[GFN1-xTB (tight binding)] SnGe3 (P3m1), +4.5% [1-100]/[11-20] shear strain (remark: without LO-TO splitting): highest zone-center phonon frequency = 241 cm⁻¹
[MACE-MPA-0 (machine-learned potential)] copper indium oxide (CuInO2) (P-6m2): formation energy = -0.98 eV per atom
[PBE] TiMoC (I-4m2), +1% biaxial strain in the (001) plane: volume = 13.1 Å³ per atom
[r²SCAN] Ca4Fe6MoO16 (Fmm2): net magnetic moment = 0.00 μB per atom
[PBE] CsFe2Pb9 (P6/mmm): lattice constant a = 9.570 Å, lattice constant c = 4.747 Å
[RPBE] IrTe2 (P-3m1): volume = 26.8 Å³ per atom [lab value: IrTe2 (C2): volume = 23.77 Å³/atom (100 K, diffraction)]
[r²SCAN] TlGaO2 (P4mm): computed band gap = 0.90 eV
[PBE+D3(BJ)] HfSeS (P-3m1): volume = 22.8 Å³ per atom
[GLLB-SC] InGa4YN6 (P3m1): computed band gap = 1.68 eV
[rev-vdW-DF2] Ti2S3Se (P3m1), -0.75% biaxial strain in the (0001) plane: lattice constant a = 3.389 Å, lattice constant c = 11.59 Å, density = 3.900 g/cm³, mean distance to the nearest neighbour = 2.435 Å, shortest distance from Ti to its first shell of neighbours = 2.394 Å, longest distance from Ti to its first shell of neighbours = 2.560 Å
[PBEsol] Ga2PAs (Pmn21): hole mass (harmonic mean over directions) = 0.153 m_e, shear modulus (Hill average) = 48.10 GPa, Young's modulus (Hill average) = 119.4 GPa, Poisson's ratio (Hill average) = 0.241, Vickers hardness (empirical estimate) = 7.263 GPa
[PBE] NbTi2Si6 (C222): lattice constant a = 4.764 Å, lattice constant b = 8.223 Å, lattice constant c = 6.599 Å, density = 4.588 g/cm³, mean distance to the nearest neighbour = 2.573 Å, shortest distance from Si to its first shell of neighbours = 2.545 Å
[r²SCAN] Hf2ZrCN2 (Imm2): density of states within about 0.2 eV of the Fermi level = 0.254 states/eV per atom
[r²SCAN+rVV10] α-plumbous oxide: hole mass (harmonic mean over directions) = 2.748 m_e
[SevenNet-0 (machine-learned potential)] LuPb2AsS6 (P4/mmm): lowest optical phonon at the zone centre (negative if imaginary) = -231.6 cm⁻¹
[mBJ] defect chalcopyrite cadmium selenogallate (I-4): hole mass (harmonic mean over directions) = 0.503 m_e
[PET-MAD-S 1.6 (machine-learned potential)] rock salt calcium monosulfide (Fm-3m), pressurized to 1 GPa: volume = 22.9 Å³ per atom [lab value: CaS (Fm-3m) at ambient pressure: volume = 23.03 Å³/atom (diffraction)]
[PBE+D3(BJ)] tellurium (Te) (Pm-3m), relaxed from Pmma: density of states within about 0.4 eV of the Fermi level = 0.576 states/eV per atom, energy relative to the Pm-3m structure = -0.47 meV/atom
[rev-vdW-DF2] Mo2SeTe3 (P3m1): lattice constant a = 3.475 Å, lattice constant c = 13.79 Å, density = 7.523 g/cm³, mean distance to the nearest neighbour = 2.672 Å, shortest distance from Mo to its first shell of neighbours = 2.569 Å, longest distance from Mo to its first shell of neighbours = 2.731 Å
[PBE] B20 manganese silicide (P2_13), +2% biaxial strain parallel to (111): density of states within about 0.2 eV of the Fermi level = 0.649 states/eV per atom, spin polarisation near the Fermi level = -50.50 %, largest spin moment on one atom = 1.044 μB, energy relative to the unstrained cell = 12.08 meV/atom, mean in-plane stress, positive in tension = 8.182 GPa [lab value: unstrained MnSi (cubic B20, P213): ordered moment = 0.4 μB (for Mn, helimagnetic ordered state)]
[PBE+U] SrCaHf2O6 (Cmmm) (remark: without LO-TO splitting): highest zone-center phonon frequency = 756 cm⁻¹
[vdW-DF] KScO2 (I4_1/amd): volume = 14.8 Å³ per atom
[PBEsol] Ni2GeSi (P2_1), +1% biaxial strain parallel to (001): longest distance from Si to its first shell of neighbours = 2.896 Å, strain normal to the (001) plane = -1.385 %
[r²SCAN] Pb4SSe3 (P4/mmm), uniaxial strain ε = -1.5% along [001]: energy relative to the unstrained cell = 2.853 meV/atom, uniaxial stress, positive in tension = -2.137 GPa
[LAK] dizinc stannate (Zn2SnO4) (Pbam), +0.5% biaxial strain parallel to (001): mean electron effective mass = 0.23 electron masses [lab value: unstrained Zn2SnO4 (Fd-3m): electron mass = 0.23 m_e]
[r²SCAN] PbGe2Se3 (Immm) (remark: doubtful: it includes the strain energy of another functional's geometry): formation energy = -0.29 eV per atom
[r²SCAN] 4H-zinc(II) sulfide, starting from P63mc structure 2: volume = 19.6 Å³ per atom [lab value: volume = 19.81 Å³/atom (4-layer polytype, diffraction)]
[LAK] InVTe4 (P2_1/m), magnetic ordering: ferromagnetic: density of states within about 0.4 eV of the Fermi level = 0.480 states/eV per atom, spin polarisation near the Fermi level = 23.23 %, largest spin moment on one atom = 1.753 μB
[SCAN] rubidium hexafluorohafnate(IV) (Rb2HfF6) (P-3m1): computed band gap = 7.84 eV
[PBE] B4SbP3 (P-43m): lattice constant a = 4.731 Å, density = 4.045 g/cm³, mean distance to the nearest neighbour = 2.030 Å, shortest distance from B to its first shell of neighbours = 2.008 Å, longest distance from B to its first shell of neighbours = 2.183 Å
[LDA] YScN2 (P2/m) (remark: doubtful: it includes the strain energy of another functional's geometry): energy relative to the C2/m order = 27.68 meV/atom
[optB88-vdW] HfTiNbN3 (P3m1), -0.8% biaxial strain in the (0001) plane: density of states within about 0.2 eV of the Fermi level = 0.415 states/eV per atom, energy relative to the unstrained cell = 1.921 meV/atom, mean in-plane stress, positive in tension = -3.517 GPa